DFT results

Crystal & Space group & Case & Method & Remark & Result & expt. \\
\hline
Mo$_{3}$VGe$_{4}$Si$_{4}$ & Imm2 & - & DFT (PBE) & - & density of states N(E) averaged over approximately E$_{F}$ ± 0.4 eV 0.299 states/eV per atom & - \\
ScGaS$_{3}$ (scandium gallium sulfide) & P3m1 & under 0.5 GPa & PBE+D3(BJ) & - & frequency of the lowest Γ-point optical mode (negative values denote imaginary frequencies) 56.10 cm-1; average ε$_{∞}$ 7.098; n$_{avg}$ (long-wavelength limit, mean over directions) 2.664 & - \\
CoCu$_{2}$Al$_{2}$ intermetallic & Imm2 & - & EAM (force field) & doubtful: it relaxed to a cell whose proportions differ from the given one's by over 8% & V/N 13.7 Å³ per atom & - \\
Co$_{3}$Ni$_{2}$Si$_{10}$ (cobalt nickel silicide) & Immm & - & GFN1-xTB (tight binding) & - & frequency of the lowest Γ-point optical mode (negative values denote imaginary frequencies) -50.62 cm-1 & - \\
TlLuS$_{2}$ (thallium lutetium sulfide) & R$\bar{3}$m & - & DFT (PBEsol) & - & lattice parameter a 3.871 angstrom; unit cell dimension c 22.16 angstrom; calculated density 7.682 g/cc; mean NN distance 2.793 angstrom; minimum distance from Lu to its nearest neighbors 2.672 angstrom; distance from lutetium to the furthest atom in its first coordination sphere 2.672 angstrom & a = 3.98, c = 22.59 Å (alpha-NaFeO2 type) \\
1T-VTe$_{2}$ & P$\bar{3}$m1 & - & PBE+D3(BJ) & - & V/N 23.4 Å³ per atom & VTe2 (C2/m): volume 24.47 Å³/atom (diffraction) \\
HfSSe & P3m1 & - & GW (G0W0@PBE) & - & calculated E$_{g}$ (direct) 2.421 eV & - \\
Hg$_{4}$Cd$_{4}$Te$_{7}$Se & P3m1 & (10$\bar{1}$0) biaxial strain, ε = +1.6% & DFT (PBEsol) & - & total energy per atom referenced to zero strain 2.927 meV per atom; average in-plane stress (tensile positive) 0.949 GPa & - \\
MoCoNi$_{2}$ intermetallic & Pmmm & - & rev-vdW-DF2 & not the ground state & density of states N(E) averaged over approximately E$_{F}$ ± 0.4 eV 1.328 states/eV per atom; highest spin moment of any atom 0.697 μ_B & - \\
GdIrSi$_{3}$ (gadolinium iridium silicide) & I4mm & - & DFT (PBEsol) & - & calculated density 8.495 g/cc; mean NN distance 2.483 angstrom; lattice parameter a 4.167 angstrom; unit cell dimension c 9.765 angstrom; average of the 17 shortest interatomic distances from the Gd site 3.208 angstrom & - \\
Pb$_{2}$FeI$_{6}$ (lead iron iodide) & Fm$\bar{3}$m & - & DFT (PBE) & - & V/N 34.0 Å³ per atom & - \\
Ca2Zn3O5 & Immm & at 4 GPa & DFT (PBE) & - & distance from oxygen to the furthest atom in its first coordination sphere 2.091 angstrom; volumetric strain -3.449 % & - \\